First-principles data

Calculations on monoclinic TaRuSr<sub>2</sub>O<sub>6</sub> [C2/m] with r²SCAN yield an average volume per atom of 12.6 Å^3/atom.
Calculations on monoclinic DySm<sub>2</sub>Li<sub>3</sub>Se<sub>6</sub> [C2/m] with r²SCAN yield an average volume per atom of 23.9 Å^3/atom.
With r²SCAN, we obtain for hexagonal Ga<sub>3</sub>Ag<sub>6</sub>Ca<sub>2</sub> [P-62m] an average volume per atom of 20.6 Å^3/atom.
As measured, Be2Te7Cl6 (Pnnm) has a volume of 29.29 Å³/atom (diffraction). With r2SCAN+rVV10, we obtain for orthorhombic Be<sub>2</sub>Te<sub>7</sub>Cl<sub>6</sub> [Pnnm] an average volume per atom of 29.3 Å^3/atom.
With r²SCAN, we obtain for orthorhombic IrRuCa<sub>2</sub>Ge<sub>2</sub> [Ibam] an average volume per atom of 20.4 Å^3/atom.
Calculations on hexagonal Ga<sub>2</sub>Ra [P6/mmm] with r²SCAN yield an average volume per atom of 30.6 Å^3/atom.
Experiment gives Na2K4TeO6 (P21/c) a volume of 15.38 Å³/atom (diffraction). Calculations on monoclinic Na<sub>2</sub>K<sub>4</sub>TeO<sub>6</sub> [P2<sub>1</sub>/c] with r²SCAN yield an average volume per atom of 15.3 Å^3/atom.
With r2SCAN+rVV10, we obtain for triclinic ReAu<sub>2</sub>Cl<sub>8</sub> [P-1] an average volume per atom of 24.2 Å^3/atom.